Computed values

Within DFT (r2SCAN), a neutral Au vacancy (site 5 of 5) in La2Au7Al3 (P2/m) (24-atom cell) is found to have an average DOS within approximately ±0.4 eV of the Fermi level of 0.459 states/eV per atom. Within DFT (PBEsol), Cs2GeF2Br3Cl (Fmm2, no. 42) is found to have an enthalpy of formation of -1.81 eV atom⁻¹. BaSrZn2 (R3m) was studied in r²SCAN+SOC, where its average DOS within approximately ±0.4 eV of the Fermi level equals 0.931 states/eV per atom. A neutral v_Ni center (site 4 of 4) in Sc3Ni7P4 (C2/m, no. 12) (28-atom simulation cell) was studied in HSEsol, where its average DOS within approximately ±0.4 eV of the Fermi level equals 0.398 states/eV per atom. The (11-20) surface of PbVAsO6 (P312) (10.0 Å film) was studied in hybrid DFT (HSE06), where its surface energy per unit area equals 0.18 J/m². A sheet of SiSe2 (P-4m2) (1 layer) was studied in SCAN+rVV10, where its conduction-band effective mass equals 0.24 m₀. Within DFT (LDA), the half-Heusler LiGaSi (110) surface (film 10.3 angstroms in thickness) is found to have a work function Φ of 4.39 eV. Rb2BaCd2Se4 (C2/m, no. 12) was studied in AK13, where its conduction-band effective mass equals 0.63 m₀. Within DFT (r2SCAN), the (010) surface of Ba2SrPd (Immm) (6.1 Å film) is found to have a surface energy per unit area of 0.37 J/m². A neutral Rh_Mn center in a sheet of RhMn3Te8 (36-atom simulation cell) was studied in DFT (r2SCAN), where its work function Φ equals 4.73 eV. Within DFT (LDA), a W_Ta center (next to 4 As and 2 P) in Ta3Nb3AsP5 (P1, no. 1) (1-in-12 replacement) (remark: doubtful: it includes the strain energy of another functional's geometry) is found to have a substitution energy E_sub of 0.98 eV. the Au6CuAl2 (001) surface (Fmmm, no. 69) (film 18.6 angstroms in thickness) was studied in DFT (r2SCAN), where its ⟨dNN⟩ equals 2.653 Å, its height difference between the highest and lowest nuclei in the film equals 16.60 Å and its minimum nearest-neighbour distance equals 2.633 Å. Fe3Co2Ni3B4 (Cm) was studied in MACE-MPA-0 (machine-learned potential), where its speed of sound (shear waves, polycrystal) equals 3.873 km s⁻¹ and its Debye temperature (elastic) equals 621.8 K. Y3Ni2Au2 (P-1, no. 2) was studied in hybrid DFT (HSE06), where its calculated Eg equals 0.00 eV. Within SCAN+rVV10, a Mg_Al center (site 9 of 9) in ordered In0.1Al0.9Sb (P1, no. 1) (1-in-18 replacement) is found to have a substitution energy E_sub of 0.41 eV. A Ga_Pb center in rhombohedral Cs4PbBr6 (1-in-4 replacement) was studied in DFT (LDA), where its calculated maximum bandgap in the neighbourhood of the Fermi energy equals 2.197 eV and its calculated energy separation between the highest filled and lowest empty states equals 0.228 eV. Measurements on undoped Cs4PbBr6 (R-3c) find an optical gap of 3.6 eV (powder, 295 K, diffuse reflectance).